First-principles data

1. scandium(III) sulfide (space group Fddd, orthorhombic), (001)-oriented surface, 16.4 Å film: r²SCAN+D3(BJ) theoretical VBM–CBM gap 1.49 eV [experiment: Sc2S3 (Fddd): optical gap = 2.53 eV (at an unstated temperature, by diffuse reflectance, on a powder)]
2. ZnBi2F12 (space group P-1, triclinic): HSE06+D3(BJ) theoretical VBM–CBM gap 4.33 eV
3. Cs4Mg2Cd2Sb3As (space group Fmm2, orthorhombic): HSE06 hybrid DFT theoretical VBM–CBM gap 0.86 eV
4. MgLaY (space group I4mm, tetragonal), (100)-oriented surface, 5.6 Å film: HSE06 hybrid DFT theoretical VBM–CBM gap 0.00 eV
5. InAlBi2 (space group I-42d, tetragonal): sX-LDA theoretical VBM–CBM gap 0.00 eV
6. TiV (space group P4/nmm): r2SCAN meta-GGA theoretical VBM–CBM gap 0.00 eV
7. FeCoPt2 (space group Cm, monoclinic), (010)-oriented surface, 6.7 Å film: vdW-DF-cx theoretical VBM–CBM gap 0.00 eV
8. Ga4TeSeS2 (space group Pm, monoclinic): DFT-LDA theoretical VBM–CBM gap 0.93 eV
9. Sc2Ru3Al (space group Cmmm), (100) surface, 6.5 Å film: HSE06 hybrid DFT theoretical VBM–CBM gap 0.00 eV
10. WNi2 (space group Immm), (110) surface, 10.6 Å film: HSE06 hybrid DFT theoretical VBM–CBM gap 0.00 eV
11. BaAl2Te4 (space group P4/nbm, tetragonal), (100)-oriented surface, 4.2 Å film: GW (G₀W₀@PBEsol) theoretical VBM–CBM gap 4.17 eV
12. LaYbSe3 (space group Cmcm, orthorhombic): SOGGA (remark: 4f levels left out) theoretical VBM–CBM gap 0.26 eV
13. RhAsTe, (001)-oriented film, about 12 Å thick, with Sb for the outermost As: r2SCAN meta-GGA theoretical VBM–CBM gap 0.31 eV
14. Nb2PdPtGe2 (space group Pmc21, orthorhombic): DFT-LDA theoretical VBM–CBM gap 0.00 eV
15. CsTlTeSe2 (space group C2/m, monoclinic), (010)-oriented surface, 10.7 Å film: HSE06 hybrid DFT theoretical VBM–CBM gap 1.60 eV
16. Zn2SnAs3 (space group Cc, monoclinic), (010)-oriented surface, 18.3 Å film: HISS theoretical VBM–CBM gap 0.00 eV